Experimentally, CoSi2 (Fm-3m) has a bulk modulus of 158 GPa (298 K, 660 Å film on Si(100), from fitted C11 and C12, Brillouin scattering). PET-OMat-S (machine-learned potential) gives fluorite-type CoSi2 in Fm-3m a compression modulus of 178 GPa.

DFT-PBEsol gives β-Mg3As2 in P-3m1 a compression modulus of 57 GPa.

MEAM (force field) gives Al2 Co1 Ni1 in Cmmm (remark: doubtful: it relaxed to a cell whose proportions differ from the given one's by over 8%) a compression modulus of 160 GPa.

PET-OMat-S (machine-learned potential) predicts that Co1 Cu3 in Pmm2 has a compression modulus of 155 GPa.

Experiment gives CdS (P63mc) a bulk modulus of 64.3 GPa. DFT-PBE predicts that B1 CdS has a compression modulus of 73 GPa.

DFT-PBEsol gives ordered Si0.5Ge0.5 in P6_3mc (on the lattice of SiSn) a compression modulus of 21 GPa.

PET-MAD-S 1.6 (machine-learned potential) gives Hf1 N1 W1 in Cm a compression modulus of 264 GPa.

PET-OMat-S (machine-learned potential) predicts that Ac2 Ge1 Zn1 in Fm-3m has a compression modulus of 44 GPa.

PET-OMAD-S (machine-learned potential) predicts that ordered MgS0.5Te0.5 in R3m has a compression modulus of 42 GPa.

DFT-PBEsol predicts that CsCl-type RuGa has a compression modulus of 228 GPa.

Experimentally, Se1 Zn1 (F-43m) has a bulk modulus of 62.5 GPa. MACE-MPA-0+D3(BJ) (machine-learned potential) gives Se1 Zn1 a compression modulus of 65 GPa.

Measurements on Si (R-3) find a bulk modulus of 108 GPa (Si-XII (r8), pressure derivative fixed at 5, compression). WC gives R8 Si a compression modulus of 87 GPa.

DFT (r2SCAN) gives Ag1 Mo3 Pt1 W3 in Pmmm a compression modulus of 275 GPa.

SevenNet-l3i5 (machine-learned potential) gives Nb2 S5 in C2/m a compression modulus of 21 GPa.

As measured, GeTe (R3m) has a bulk modulus of 35 GPa (synchrotron powder XRD in a diamond anvil cell). DFT (r2SCAN) predicts that alpha-GeTe has a compression modulus of 31 GPa.

PET-OMat-S (machine-learned potential) predicts that Fe13 Mn3 in P4/mmm has a compression modulus of 150 GPa.

DFT-PBE gives Ta1 W1 in Cmmm a compression modulus of 246 GPa.

In experiments on In1 P1 (F-43m), the bulk modulus is 71 GPa (cubic). GFN1-xTB (tight binding) gives In1 P1 a compression modulus of 68 GPa.

DFT-PBE gives Sn2SSe in R-3m (on the lattice of Pb2SSe) a compression modulus of 36 GPa.

SevenNet-l3i5 (machine-learned potential) gives Hf2 Ni1 Pt1 Si2 in P2_1/m a compression modulus of 179 GPa.

As measured, Ge (P43212) has a bulk modulus of 76 GPa (Ge-III, st12, pressure derivative fixed at 5, compression). CHGNet 0.3.0 (machine-learned potential) gives Ge-III (remark: doubtful: it relaxed to a cell whose proportions differ from the given one's by over 8%) a compression modulus of 44 GPa.

SevenNet-0 (machine-learned potential) predicts that Nb1 O6 Ru1 Sr2 in P4/mmm has a compression modulus of 158 GPa.

MACE-MPA-0 (machine-learned potential) gives Ni5Pd in P-3m1 a compression modulus of 192 GPa.

PET-OMat-S (machine-learned potential) gives Ge7 Pb5 in C2 (remark: doubtful: it relaxed to a cell whose proportions differ from the given one's by over 8%) a compression modulus of 40 GPa.